Benchmark for RbBiSiS4 (P21/c)

Volume: calculated: r2SCAN 27.29 Å³/atom; r²SCAN+rVV10 26.2 Å³/atom | expt.: 26.63 Å³/atom (153 K, diffraction)